Calculated properties

GGA-PBEsol gives Hf2CaS4 (space group P2/m) a formation energy of -1.8 eV/atom.

r2SCAN, for the best-conducting or the mean polarisation gives PdMg5 (space group P4/mmm) an energy of the lowest plasmon for the best-conducting or the mean polarisation of 11.02 eV.

GGA-PBEsol gives BiDy3Ge3S12 (space group R3c) (compare: mixture) (remark: 4f levels left out) a volume in PBEsol of 21.10 Å³ per atom and a formation energy in PBEsol of -1.044 eV per atom.

r²SCAN predicts that Al2Pd5Pr (space group I4/mmm) has a shear modulus of 53 GPa and a Young's modulus of 141 GPa.

GGA-PBEsol gives GaSrGe (space group P3m1) a theoretical band gap of 0.0 eV.

r2SCAN with spin-orbit coupling gives GeSbTe (space group P-3m1) an inversion energy by r2SCAN (negative if inverted) of -0.02 eV.

linear response in PBEsol predicts that SnPtMgLi (space group F-43m) has an electron-phonon coupling λ of 0.32.

r²SCAN gives W3Sr2Rb2O12 (space group R-3) a formation energy of -2.6 eV/atom.

r²SCAN predicts that LaTlGeS4 (space group P2_1) has a density of 4.78 g/cm³, an energy above competing phases of -15 meV/atom and a cohesive energy of 4.35 eV/atom.

r²SCAN predicts that HfLuLiTe4 (space group P2/m) has an electronic permittivity of 10.61, a lowest optical vibration of 55 cm⁻¹, a highest vibration at Γ, with the longitudinal shift of 293 cm⁻¹, a largest principal refractive index of 3.61 and a largest principal Born charge of Hf of 8.34 e.

r2SCAN with independent particles and r2SCAN's gap, where absorption reaches 1 per μm predicts that RaTeI (space group P4bm) (gap: own, wavelength: 589, thickness: 500) (remark: by direct transitions alone, 0.05 eV above the indirect gap) has a photon energy at which absorption reaches 1 per μm of 1.23 eV.

isotropic Eliashberg theory in PBEsol predicts that Al3TcSc3Ge2 (space group P-62m) has a superconducting temperature by isotropic Eliashberg theory of 0.0 K.

HSE06 gives ZnCN2 (space group R3m) (remark: without LO-TO splitting) a highest zone-center phonon frequency of 2303 cm-1.

HSE06 predicts that Ti2LaO5F (space group Pnma) has a theoretical band gap of 4.5 eV.

r2SCAN+rVV10 gives Hf2BBi (space group P-6m2) a net magnetic moment of 0.0 μB/atom.

r²SCAN gives Ni2LaP2 (space group I4/mmm) (non-spin-polarized) a formation energy of -1.1 eV/atom.

r2SCAN with independent particles and HSE06's gap, at 589 nm predicts that SnTi2O5 (space group P2_1/c) has a birefringence at 589 nm, if that lies below the direct gap of 0.048 and a refractive index at 589 nm, if that lies below the direct gap of 2.56.

HSE06 predicts that Cs2InAlCl6 (space group Fm-3m) has a theoretical band gap of 3.5 eV.

r2SCAN+rVV10 with independent particles and G0W0's gap, where absorption reaches 1 per μm gives HfInBr3F2 (space group Cm) (remark: by direct transitions alone, 0.70 eV above the indirect gap) a photon energy at which absorption reaches 1 per μm of 5.36 eV.

r²SCAN gives Sn2K2SbAs (space group Pmc2_1) a net magnetic moment of 0.0 μB/atom.

rev-vdW-DF2 predicts that PbTeI6 (space group P312) has a volume of 43 Å³/atom.

r2SCAN+rVV10 gives alpha-CsCl a net magnetic moment of 0.0 μB/atom.

r²SCAN predicts that BiKS2 (space group R-3m) has a density of 4.75 g/cm³, an energy above competing phases of -68 meV/atom and a cohesive energy of 3.19 eV/atom.

r²SCAN gives WUB4 (space group Cmmm) a volume of 11 Å³/atom.

r2SCAN+rVV10 predicts that AuMnCsTe2 (space group Cmme) has a formation energy of -0.7 eV/atom.

HSE06 gives Ca3Sr3P2Cl6 (space group I2_13) a theoretical band gap of 2.6 eV.

GGA-PBE gives GaPa2 (space group I4/mcm) a formation energy of -0.2 eV/atom.

HSE06 gives Cs2CuMoCl6 (space group Fm-3m) a formation energy of -1.4 eV/atom.

GGA-PBEsol gives AgHf (space group P4/nmm) a rise of the phonon-limited resistivity with temperature at 300 K of 0.35 % per K.

HSE06 gives RbH (space group P6_3/mmc) a theoretical band gap of 3.8 eV. In the lab, RbH (Fm-3m) shows an optical gap of 4.91 eV (at an unstated temperature, by optical transmission).

r2SCAN+rVV10 predicts that Zr2Ir (space group I4/mcm) has a net magnetic moment of 0.0 μB/atom.

r2SCAN+rVV10 gives KHf2As3O12 (space group R-3c) a density of 4.68 g/cm³, an energy above competing phases of -33 meV/atom and a cohesive energy of 5.54 eV/atom.